formula, symmetry, system, theory, remark, result, experiment
Ag4SiO4, "P42/n, tetragonal", -, r2SCAN meta-GGA, -, peak center of the strongest Raman line 279 1/cm; percentage of the total Raman spectral area in the strongest line 45; Raman scattering efficiency of the most intense mode 1500 ×10⁻⁹ per cm per sr; total Raman scattering efficiency 3300 ×10⁻⁹ per cm per sr; orientationally averaged clamped-ion permittivity 5.32, -
CdO, "F-43m, cubic", -, r2SCAN meta-GGA, -, mean atomic volume 16.3 Å³ per atom, CdO (Fm-3m): volume 12.95 Å³/atom (diffraction)
ordered Mg0.75Zn0.25S, "P-43m, cubic", -, r2SCAN meta-GGA, -, average on-site IFC (Mg) 116 N/m; average on-site IFC (Zn) 100 N/m; average on-site IFC (S) 134 N/m, -
SrCoAs2O7, P21/c, -, r²SCAN+U, -, largest phonon frequency in the Brillouin zone 926 1/cm; highest zone-center longitudinal optical phonon frequency 923 1/cm; phonon band centre 382 1/cm; first-moment Debye temperature 733 K; largest frequency gap in the phonon band structure 169 1/cm; energy of zero-point lattice vibrations 71.1 meV per atom, -
RbZn4As3, "P4/mmm, tetragonal", -, r2SCAN meta-GGA, -, rms displacement of Rb along c at 298 K 0.160 Å; √⟨u_⊥c²⟩ of Rb at 298 K 0.158 Å; rms displacement of Zn along c at 298 K 0.149 Å; √⟨u_⊥c²⟩ of Zn at 298 K 0.123 Å; rms displacement of As along c at 298 K 0.114 Å; √⟨u_⊥c²⟩ of As at 298 K 0.119 Å, -
ZrP2, "Pnma, orthorhombic", -, r²SCAN with spin–orbit coupling, "The undoped crystal's own electrons and holes change the coefficient by 10 μV/K or more up to 10²¹ per cm³ at 300 K, up to 10²¹ at 600 K and up to 10²¹ at 900 K, and the second set's often at heavier doping and lower temperature too. Those values, of which some even have their sign reversed, hang on the overlap, and on giving electrons and holes the same relaxation time. r2SCAN can close a real gap. HSE06 gives these bands no gap", 300 K intrinsic carrier concentration 5.3e+20 per cm³; 600 K intrinsic carrier concentration 5.9e+20 per cm³; 900 K intrinsic carrier concentration 6.8e+20 per cm³, -
ScSi2, "I41/amd, tetragonal", -, r2SCAN meta-GGA, -, superconducting Tc (mu* = 0.10) 3.4 K; superconducting Tc (mu* = 0.16) 0.99 K, -
Sr6AlMo3O14, C2, -, r²SCAN+U and HSE06, signs depend on the cell's orientation, piezoelectric constant e34 -0.02 C m⁻²; piezoelectric constant e36 0.17 C m⁻², -
SrCuTeF, "P4/nmm, tetragonal", p-type transport, r²SCAN with spin–orbit coupling, -, Seebeck coefficient at 600 K and a carrier concentration of 1e+18 cm⁻³ 592 uV/K; Seebeck coefficient at 600 K and a carrier concentration of 1e+19 cm⁻³ 395 uV/K; Seebeck coefficient at 600 K and a carrier concentration of 1e+20 cm⁻³ 208 uV/K; Seebeck coefficient at 600 K and a carrier concentration of 1e+21 cm⁻³ 89 uV/K, -
Sc6WO12, "R-3, rhombohedral", -, r2SCAN meta-GGA, -, peak center of the strongest Raman line 840 1/cm; percentage of the total Raman spectral area in the strongest line 23; Raman scattering efficiency of the most intense mode 240 ×10⁻⁹ per cm per sr; total Raman scattering efficiency 1000 ×10⁻⁹ per cm per sr; orientationally averaged clamped-ion permittivity 4.82, -
SrLuCuS3, "Cmcm, orthorhombic", conduction electrons, HSE06 with spin–orbit coupling, -, Seebeck coefficient at 300 K and a carrier concentration of 1e+18 cm⁻³ -423 uV/K; Seebeck coefficient at 300 K and a carrier concentration of 1e+19 cm⁻³ -231 uV/K; Seebeck coefficient at 300 K and a carrier concentration of 1e+20 cm⁻³ -78 uV/K, -
LaMnSbO, "P4/nmm, tetragonal", -, r²SCAN and HSE06, -, static dielectric constant κ 20.2, -
C12H8FeN10, C2/m, -, r²SCAN with spin–orbit coupling, -, 900 K intrinsic carrier concentration 5.5e+16 per cm³, -
Zn4B6O13, "I-43m, cubic", conduction electrons, r²SCAN with spin–orbit coupling, -, Seebeck coefficient at 900 K and a carrier concentration of 1e+18 cm⁻³ -581 uV/K; Seebeck coefficient at 900 K and a carrier concentration of 1e+19 cm⁻³ -384 uV/K; Seebeck coefficient at 900 K and a carrier concentration of 1e+20 cm⁻³ -196 uV/K; Seebeck coefficient at 900 K and a carrier concentration of 1e+21 cm⁻³ -57 uV/K, -
Ag2SiP2, "I-42d, tetragonal", p-type transport, HSE06 with spin–orbit coupling, -, peak relaxation-time-normalized power factor at 300 K with S at least 100 μV K⁻¹ in absolute value 2.2 ×10¹⁰ W/(m K² s); peak relaxation-time-normalized power factor at 600 K with S at least 100 μV K⁻¹ in absolute value 6.6 ×10¹⁰ W/(m K² s), -
ordered MgTe0.5Se0.5, "I-42d, tetragonal", -, r²SCAN+rVV10, -, Mg-projected ⟨ω_ph⟩ 238 1/cm; Te-projected ⟨ω_ph⟩ 96 1/cm; Se-projected ⟨ω_ph⟩ 132 1/cm, -
Cu2InGaS4, I-4, at 300 K, r2SCAN meta-GGA, -, κ_L 7.8 W/m-K; isotopically pure lattice thermal conductivity 7.8 W/m-K; lattice thermal conductivity at a grain size of 100 nm 3.3 W/m-K; lattice thermal diffusivity α_L 4.1 mm²/s; C_V 1.89 MJ/(m³ K); heat-capacity-weighted mean anharmonic linewidth relative to frequency (%) 2.5, -
GeSeS, "Pmm2, orthorhombic", p-type transport, HSE06 with spin–orbit coupling, -, Seebeck coefficient at 300 K and a carrier concentration of 1e+18 cm⁻³ 588 uV/K; Seebeck coefficient at 300 K and a carrier concentration of 1e+19 cm⁻³ 390 uV/K; Seebeck coefficient at 300 K and a carrier concentration of 1e+20 cm⁻³ 194 uV/K; Seebeck coefficient at 300 K and a carrier concentration of 1e+21 cm⁻³ 40 uV/K, -
Mg2InVO6, "R3, rhombohedral", -, r2SCAN meta-GGA, -, static dielectric constant κ 19.1, -
Ba2VO(PO4)2, "C2/c, monoclinic", -, r²SCAN+U, -, Ba-projected ⟨ω_ph⟩ 93 1/cm; V-projected ⟨ω_ph⟩ 364 1/cm; P-projected ⟨ω_ph⟩ 637 1/cm; O-projected ⟨ω_ph⟩ 484 1/cm, -
BaMoF6, P-1, -, r²SCAN+U and HSE06, -, maximum polar LO phonon wavenumber 638 1/cm, -
tetragonal SrMoO4, -, -, HSE06 hybrid DFT, -, high-frequency relative permittivity 3.33; index of refraction 1.83; linear birefringence 0.001; reflectivity below the band gap 0.085; α_e 9.16 Å³ per formula unit, "refractive index 1.94 (scheelite, single crystal)"
FePO4-II, -, "P 2p XPS peak, reference: CoP, in space group 62", r2SCAN meta-GGA, -, binding energy with respect to the top of the valence band 130.91 eV; core-level binding energy shift 1.41 eV; core-level shift in the initial-state approximation -0.78 eV; final-state contribution to the CLS 2.18 eV, -
FeVAsO6, "P42nm, tetragonal", absolute temperature 600 K, r²SCAN+U, -, κ_L 6.4 W/m-K; isotopically pure lattice thermal conductivity 6.4 W/m-K; lattice thermal conductivity at a grain size of 100 nm 5.1 W/m-K; lattice thermal diffusivity α_L 1.7 mm²/s; C_V 3.86 MJ/(m³ K); heat-capacity-weighted mean anharmonic linewidth relative to frequency (%) 3.8, -
B1 PbS, -, -, r²SCAN+rVV10, -, Pb–S nearest-neighbor distance 2.97 Å, -
CdZnSn2Sb4, I-4, -, r²SCAN with spin–orbit coupling, "The undoped crystal's own electrons and holes change the coefficient by 10 μV/K or more up to 10¹⁹ per cm³ at 300 K, up to 10¹⁹ at 600 K and up to 10²⁰ at 900 K, and the second set's often at heavier doping and lower temperature too. Those values, of which some even have their sign reversed, hang on the gap, and on giving electrons and holes the same relaxation time. r2SCAN usually makes a gap too narrow", relaxation-time-normalized electrical conductivity of the undoped crystal at 300 K 0.38 ×10¹⁸ per Ω m s; relaxation-time-normalized electrical conductivity of the undoped crystal at 600 K 1.4 ×10¹⁸ per Ω m s; relaxation-time-normalized electrical conductivity of the undoped crystal at 900 K 3.5 ×10¹⁸ per Ω m s, -
AlCrS3, Pnma, at 600 K, r2SCAN meta-GGA, -, "median phonon group velocity (heat-carrying modes, κ_max direction) 2.7 km s⁻¹; median relaxation time of heat-carrying phonons along the highest-κ direction 9.6 ps", -
NbPt2, "Immm, orthorhombic", absolute temperature 300 K, r2SCAN meta-GGA, "metallic, and in good metals electrons carry most of the heat; the lattice part leaves out scattering by electrons, so may be too high", carrier thermal conductivity at 300 K according to the Wiedemann–Franz law 59 W/m-K; κ_L 9.3 W/m-K; isotopically pure lattice thermal conductivity 9.3 W/m-K; lattice thermal conductivity at a grain size of 100 nm 6.9 W/m-K; lattice thermal diffusivity α_L 3.7 mm²/s; C_V 2.52 MJ/(m³ K); heat-capacity-weighted mean anharmonic linewidth relative to frequency (%) 0.86, -
B3 BeS, -, -, r2SCAN meta-GGA, -, "direction-averaged coefficient of linear thermal expansion (CLTE) at 300 K 6.6 ppm/°C; average linear CTE (300–1000 K) 8.9 ppm/°C; α_L (full QHA, 300 K) 6.8 ppm/°C; Gruneisen constant at 300 K 0.91; thermal pressure coefficient at 300 K 1.9 MPa/K; zero-point lattice expansion ΔV/V 1.04 % of volume", -
BiAsSe3, "P21/m, monoclinic", -, HSE06 with spin–orbit coupling, -, "S (undoped, τ ∝ 1/DOS, 600 K) -497 uV/K; S (undoped, τ ∝ 1/DOS, 900 K) -312 uV/K", -
monoclinic NbTe2, "C2/m, monoclinic", absolute temperature 600 K, r²SCAN+rVV10, -, "median phonon group velocity (heat-carrying modes, κ_max direction) 1.7 km s⁻¹; median relaxation time of heat-carrying phonons along the highest-κ direction 12 ps", -
cubic K2Sn2O3, -, -, r2SCAN meta-GGA, -, largest component of the Pockels tensor 0.53 pm/V; max. electro-optic FOM (n³r) 5.24 pm/V; max. EO figure of merit n³r/ε_r (ε_r parallel to the field) 0.59 pm/V; index of refraction 2.141, -